Computed values

SiO2 (Pna2_1, no. 33) / PBEsol / cell volume per atom: 15.2 A^3/atom [experiment: SiO2 (P3121): volume = 12.58 Å³/atom (diffraction)]
CoCuAl2 (Imm2, no. 44) / PBEsol / D(E) averaged from about 0.2 eV below to about 0.2 eV above E_F: 0.358 states/eV per atom / mean Fermi speed: 4.780 10⁵ m/s / modulus of rigidity (Hill average): 50.85 GPa / Hill-averaged Young's modulus: 137.8 GPa / Drude plasma energy ħω_p averaged over directions: 4.570 eV / direction-averaged resistivity scaling figure of merit (ρ_0λ): 12.96 10⁻¹⁶ Ω m²
SrScPt2Zn (I-4m2) / HSE06 / D(E) averaged from about 0.2 eV below to about 0.2 eV above E_F: 0.424 states/eV per atom
AlB2PAs2 (Imm2, no. 44) / mBJ / harmonic average of the effective mass of holes over crystal directions: 0.303 m_e
rock-salt TaC (Fm-3m), +1.5% uniaxial strain along [110] / HSEsol / calculated E_g: 0.00 eV
YZrCu2In2 (P-6m2, no. 187) / r2SCAN+SOC / cell volume per atom: 20.4 A^3/atom
MgCd4Se4S (P1) / PBEsol / formation energy: -0.72 eV/atom
NbW5Ta2 (I4/mmm, no. 139) / HSE06 (remark: without LO-TO splitting) / ω_max(Γ): 254 cm⁻¹